DFT results

Ag2O6PV [#12], -1% biaxial strain in the (010) plane by DFT (r2SCAN) => average volume per atom 12.0 A^3/atom [measured: unstrained Ag2O6PV (C2/m): volume = 12.33 Å³/atom (diffraction)]
spinel CdIn2O4 [#227], +2% biaxial strain in the (110) plane, other dimensions held by HSE03 => computed VBM–CBM gap 2.07 eV